Computed values

## CsKCl2 (Cmcm)
PBE results
calculated band gap: 4.46 eV

## Sn4AgAu3 (Pmma)
MS2 results
calculated band gap: 0.00 eV

## wurtzite GaAs, -0.75% uniaxial strain along [0001]
PW91 results
volume: 23.6 Å³ per atom
experiment: unstrained GaAs (F-43m): volume 22.59 Å³/atom (diffraction)

## B2 RuHf (Pm-3m)
PET-MAD-S 1.6 (machine-learned potential) results
longitudinal speed of sound in a polycrystal: 4.418 km/s
transverse speed of sound in a polycrystal: 2.509 km/s
elastic Debye temperature: 323.0 K

## In3Al3N5P (P3m1)
PET-OMAD-S (machine-learned potential) results
lowest optical phonon at the zone centre (negative if imaginary): 32.55 cm⁻¹

## PbLi8O6 (R-3), +1.6% uniaxial strain along [0001], other dimensions held
WC results
remark: doubtful
hole mass (harmonic mean over directions): 1.576 m_e

## fcc Co
PBEsol results
elastic Debye temperature: 540.8 K
experiment: Debye temperature 410 K (cubic)

## Ba2FeSnO6 (Pmmm)
PBEsol results
volume: 13.2 Å³ per atom

## RuCo (R-3m)
r2SCAN results
remark: not the ground state
density of states within about 0.2 eV of the Fermi level: 1.248 states/eV per atom
mean Fermi velocity: 4.099 10⁵ m/s
spin polarisation near the Fermi level: -11.77 %
largest spin moment on one atom: 1.871 μB

## β′-ZnAg
LDA results
volume: 14.6 Å³ per atom
experiment: volume 15.72 Å³/atom (diffraction)

## FeSbAs (Pmn2_1), +1% biaxial strain in the (001) plane
PET-OMAD-S (machine-learned potential) results
volume: 17.3 Å³ per atom

## Cu3Ni (Pmmm), -3.6% biaxial strain in the (001) plane, other dimensions held
PBE results
density of states within about 0.2 eV of the Fermi level: 0.475 states/eV per atom
mean Fermi velocity: 5.292 10⁵ m/s
mean in-plane stress, positive in tension: -15.63 GPa

## Ge3Si (P-4m2), -1% uniaxial strain along [001]
Tersoff (force field) results
volume: 21.8 Å³ per atom

## cubic perovskite TiSrO3, +1.5% shear strain between [110] and [001]
PBEsol results
remark: without LO-TO splitting
highest zone-center phonon: 540 cm⁻¹
experiment: unstrained TiSrO3 (cubic perovskite, Pm-3m): highest zone-centre phonon 546 cm⁻¹ (earlier experimental reports)

## Bi2Se3, free-standing 2D crystal
LDA results
electron affinity: 5.29 eV

## Ti5PbBa4O15 (P4/mmm), -0.5% uniaxial strain along [110]
PBE results
electron effective mass: 0.64 electron masses

## PtCoFe6 (P4/mmm)
PBEsol results
lowest optical phonon at the zone centre (negative if imaginary): 130.8 cm⁻¹

## VTa3Se10 (Pm)
revPBE results
density of states within about 0.4 eV of the Fermi level: 0.556 states/eV per atom

## In3GaN4 (Pm), -2% biaxial strain in the (001) plane
PET-OMAD-S (machine-learned potential) results
energy relative to the unstrained cell: 8.783 meV/atom
mean in-plane stress, positive in tension: -4.934 GPa

## Ti3ReS5Se3 (P3m1), on the lattice of Mo3ReS5Se3
PBE+D3(BJ) results
density of states within about 0.4 eV of the Fermi level: 0.544 states/eV per atom
spin polarisation near the Fermi level: 8.02 %
largest spin moment on one atom: 0.326 μB

## cubic CsGeI3
PBE results
calculated smallest direct gap: 0.559 eV
experiment: CsGeI3 (R3m): band gap 1.74 eV (300 K, band-edge photoluminescence peak)

## B2 NiMn (Pm-3m), -1.5% uniaxial strain along [111]
PW91 results
magnetic moment: 2.16 μB per atom

## Al6Cu4CoRu (P2/m), at 6 GPa
LDA results
density of states within about 0.4 eV of the Fermi level: 0.421 states/eV per atom

## TaBiPb2O6 (Amm2), -1.5% biaxial strain in the (100) plane
PET-OMat-S (machine-learned potential) results
volume: 17.5 Å³ per atom

## orthorhombic perovskite TiBaO3, -1.2% biaxial strain in the (100) plane
PBE results
energy relative to the unstrained cell: 1.645 meV/atom
mean in-plane stress, positive in tension: -1.578 GPa

## ErCo4B (P6/mmm)
PBE results
volume: 12.2 Å³ per atom

## SnTi2GeO8 (Cmm2)
TPSS results
hole mass (harmonic mean over directions): 1.620 m_e

## EuSiN2 (P3m1)
SCAN results
magnetic moment: 1.75 μB per atom

## Ba4AlFeNb2O12 (Amm2), +3% uniaxial strain along [010]
PBE results
lattice constant a: 8.158 Å
lattice constant b: 8.324 Å
lattice constant c: 8.077 Å
density: 6.115 g/cm³
mean distance to the nearest neighbour: 2.129 Å
shortest distance from Ba to its first shell of neighbours: 2.735 Å

## WSSe, free-standing 2D crystal
Stillinger-Weber (force field) results
remark: without LO-TO splitting
highest zone-center phonon: 483 cm⁻¹

## Cu2IrGa (Fm-3m), at 10 GPa
PBE results
calculated band gap: 0.00 eV

## ordered Ta0.5Nb0.5Ni3 (Pmm2), +1.5% biaxial strain in the (100) plane, other dimensions held
WC results
density of states within about 0.2 eV of the Fermi level: 0.674 states/eV per atom